crystal; space group; system; functional; remark; result; measured
C2 Hf1 Nb1; P4/mmm, no. 123; -; DFT (PBEsol); -; V/N 11.6 Å³/atom; -
ordered Na0.8Li0.2F; I4/mmm, no. 139; -; DFT (PBE); -; "C33 93.81 GPa; C44 29.49 GPa"; -
Co1 Nb2 Ru1; P4/mmm, no. 123; -; DFT (PBE); -; V/N 15.3 Å³/atom; -
Sc2O3; C2/m; -1.2% uniaxial strain along [001]; r2SCAN meta-GGA; -; electron band mass 2.80 m_e; -
Mo1 Nb1 Se4; P-6m2, no. 187; -2.4% biaxial strain parallel to (0001); rev-vdW-DF2; -; "density of states within about 0.2 eV of the Fermi energy 0.498 states/eV per atom; E(ε) − E(0) 16.12 meV/atom; mean in-plane stress σ_∥ (positive = tensile) -5.082 GPa"; -
RuNiGe2; P21; -2.4% biaxial strain in the (010) plane; DFT (PBEsol); -; V/N 13.0 Å³/atom; -
Ge1 Hg1 Ir4 Mn2; R-3m, no. 166; -3% biaxial strain parallel to (0001); r2SCAN meta-GGA; -; magnetic moment per atom 1.04 μB/atom; -
Al1 O6 Sc3; R3, no. 146; +3% [0001] uniaxial strain, lateral dimensions fixed; PET-MAD-S 1.6 (machine-learned potential); -; "E(ε) − E(0) 8.462 meV/atom; uniaxial stress (tension positive) 8.232 GPa"; -
Al1 B1 Ba1 F2 O3; P-62c, no. 190; +0.75% strain applied along the [0001] axis; DFT (PBEsol); doubtful; reciprocal of the direction-averaged inverse hole effective mass 4.250 m_e; -
L12 MnNi3; -; (111)-plane biaxial strain: +1%, cell clamped out of plane; PET-OMat-S (machine-learned potential); -; "E(ε) − E(0) 2.934 meV/atom; mean in-plane stress σ_∥ (positive = tensile) 4.059 GPa"; -
Si2 Ta1 Ti1; R-3m, no. 166; -; DFT (PBEsol); -; V/N 16.3 Å³/atom; -
Sc3TeSe2; P-3m1; -; PBE+D3(BJ); -; "mass per unit volume 4.982 g/cm³; average nearest-neighbour interatomic distance 2.688 Å; unit-cell edge length a 3.855 Å; unit-cell parameter c 21.78 Å; average nearest-neighbor distance at the 6-coordinate Sc site 2.860 Å"; -
WVS4; P-6m2; -; HSE06 hybrid DFT; -; largest atomic spin magnetic moment 0.988 μ_B; -
Cu1 In1 Pd1; P3m1, no. 156; with the lattice vectors of AgCuIn; DFT (PBEsol); -; theoretical E_gap 0.00 eV; -
yttrium niobate; I-4m2, no. 119; -1.2% biaxial strain parallel to (100); DFT (PBEsol); -; V/N 14.3 Å³/atom; unstrained YNbO4 (C2/c): volume 12.36 Å³/atom (diffraction)
K1 La1 O6 Ru2; Amm2, no. 38; +1.2% biaxial strain parallel to (001); DFT (PBEsol); -; V/N 12.1 Å³/atom; -
In3 Pt2 Zn1; R3m, no. 160; -; SCAN; -; V/N 20.3 Å³/atom; -
C2 Si1 Ti1; P3m1, no. 156; +2.4% biaxial strain parallel to (0001); DFT (PBE); doubtful; electron band mass 0.29 m_e; -
rock salt ytterbium monoselenide; Fm-3m, no. 225; -; DFT (PBE); -; total (electronic + ionic) dielectric constant 12.4; -
TaSe2; -; sheet; r2SCAN meta-GGA; -; work function φ 5.50 eV; -
WMoTe4; P-6m2; at 4.5 GPa; rev-vdW-DF2; -; V/N 23.5 Å³/atom; -
Mo1 Pd1 Te4; P-3m1, no. 164; -; rev-vdW-DF2; -; V/N 25.3 Å³/atom; -
Co2 Fe3 Mn1; P-3m1, no. 164; +2% biaxial strain parallel to (10-10); DFT-LDA; -; "density of states within about 0.2 eV of the Fermi energy 1.099 states/eV per atom; degree of spin polarisation around E_F 23.03 %; largest atomic spin magnetic moment 2.620 μ_B"; -
As1 Cu2 Mn2 P1; P4mm, no. 99; -; r2SCAN meta-GGA; -; "density of states within about 0.2 eV of the Fermi energy 0.207 states/eV per atom; largest atomic spin magnetic moment 3.464 μ_B"; -
Li2 Nb1 O6 Ta1; C2/m, no. 12; -; RPBE; doubtful: it includes the strain energy of another functional's geometry; formation energy -2.47 eV per atom; -
Ba3 Hf1 O9 Ti2; Pmm2, no. 25; -; PW91; doubtful; reciprocal of the direction-averaged inverse hole effective mass 1.253 m_e; -
Co9 Pd1 Pt2; P4/mmm, no. 123; -; EAM (force field); -; V/N 12.0 Å³/atom; -
Cu1 In1 Ni2 Sb1; P3m1, no. 156; -; MACE-MPA-0 (machine-learned potential); -; bulk modulus B 104 GPa; -
Ga1 In3 S1 Se3; -; nanosheet, biaxial in-plane strain ε = +0.75%; r2SCAN meta-GGA; doubtful; VBM depth below vacuum 6.19 eV; -
Ge1 O7 Si1 Y2; Cm, no. 8; +0.5% biaxial strain parallel to (010); DFT (PBE); -; V/N 14.0 Å³/atom; -
Ga2AlAs2Sb; Imm2; +2.25% uniaxial strain along [100]; DFT (PBEsol); -; V/N 25.1 Å³/atom; -
Ni1 Pd1 Pt2 Si4; Pm, no. 6; -; MACE-MPA-0 (machine-learned potential); without LO-TO splitting; highest phonon wavenumber at q = 0 (without LO–TO splitting) 387 cm⁻¹; -